Calculated properties

Formula  Symmetry  System  Method  Remark  Mean atomic volume [Å³ per atom]  experiment
Rh3Ti  P63/mmc, #194  -  PBEsol  -  14  Rh3Ti (Pm-3m): volume = 13.96 Å³/atom (diffraction)
Cr4ZnGa  P4/nmm  -  r2SCAN  not the ground state; doubtful: the cells may be in different spin or electronic states, so their differences needn't come from the stated change  13  -
Sc2CI2  R-3m  started as R-3m  SCAN+rVV10  -  23  -
MnNi4Pt  Cmmm, #65  -  PET-OMat-S (machine-learned potential)  -  12  -
F4Sn  C2/c, #15  -  rVV10  -  12  F4Sn (I4/mmm): volume = 13.01 Å³/atom (diffraction)
chalcopyrite AlCuSe2  -  +1.5% biaxial strain in the (100) plane  HSE06  -  22  unstrained AlCuSe2 (I-42d): volume = 21.54 Å³/atom (diffraction)
In2K2S3Te  C2, #5  -  PET-OMat-S (machine-learned potential)  -  33  -
Ag3Ba2MgSn4  P-4m2, #115  -  PBEsol  -  26  -